First-principles data

## HfSn3Se8 (space group Pm-3m), at 2 GPa
PET-MAD-S 1.6 (machine-learned potential) results
V/N: 24.5 Å^3/atom

## BaCaTi2O6 (space group P4/mmm)
r2SCAN results
remark: doubtful: it includes the strain energy of another functional's geometry
E$_{form}$: -3.40 eV per atom

## WMo (space group Cmmm)
PBEsol results
remark: doubtful: it includes the strain energy of another functional's geometry
E$_{form}$: 0.01 eV per atom

## TiHfN (space group Cmmm), +3% biaxial strain in the (001) plane
LAK results
near-Fermi-level density of states (DOS, window half-width ≈ 0.2 eV): 0.425 states/eV per atom

## Al$_3$PAs$_2$ (space group P3m1), +1% biaxial strain in the (0001) plane
GFN1-xTB (tight binding) results
V/N: 21.8 Å^3/atom

## NaScZr2O6 (space group Pmm2)
PBEsol results
m$_e$*: 0.78 m_e

## GaScYN$_3$ (space group P3m1)
GLLB-SC results
calculated min. direct gap: 3.205 eV

## Ge3As5 (space group R3m), at 1 GPa
PBE+D3 results
near-Fermi-level density of states (DOS, window half-width ≈ 0.2 eV): 0.335 states/eV per atom

## cubic Laves phase LaAl2 (space group Fd-3m)
r2SCAN results
crystal density: 4.766 g/cm3
mean NN distance: 3.040 Å
cell length a: 8.131 Å
La-site bond length averaged over the 16 nearest neighbours: 3.408 Å
measured: density = 4.74 g/cm³ (X-ray density), a = 8.18 Å (C15 (Cu2Mg type), diffraction)

## ordered FeS$_{0.5}$Te$_{0.5}$, atomically thin sheet
PBEsol results
near-Fermi-level density of states (DOS, window half-width ≈ 0.2 eV): 0.712 states/eV per atom

## In$_4$Sb$_2$STe$_8$ (space group C2/m), on the lattice of Bi4Sb2STe8
r2SCAN results
remark: doubtful
near-Fermi-level density of states (DOS, window half-width ≈ 0.4 eV): 0.105 states/eV per atom

## Ba3ZrTi2O9 (space group Pmm2)
PBE results
cell length a: 4.102 Å
cell length b: 12.16 Å
cell length c: 4.222 Å
crystal density: 5.859 g/cm3
mean NN distance: 2.130 Å
smallest first-neighbour distance of titanium: 1.811 Å

## Li$_2$Si$_2$O$_5$ (space group Ccc2)
PBE results
cell length a: 5.877 Å
cell length b: 14.77 Å
cell length c: 4.843 Å
crystal density: 2.371 g/cm3
mean NN distance: 1.695 Å
measured: a = 5.807, b = 14.582, c = 4.773 Å (orthorhombic, diffraction, on the paper's own axes), density = 2.454 g/cm³ (orthorhombic)

## MoCrN$_2$ (space group Cm), +1.2% biaxial strain in the (100) plane
PBEsol results
cell length a: 9.518 Å
cell length b: 5.597 Å
cell length c: 5.437 Å
crystal density: 8.071 g/cm3
strain perpendicular to the (100) plane: -0.887 %

## HfGe$_2$SiO$_8$ (space group Pmmm)
PBE results
incompressibility: 209 GPa

## Tl$_{10}$FeLa$_2$ (space group I4/mmm)
PBE results
largest on-site spin moment: 2.470 μ_B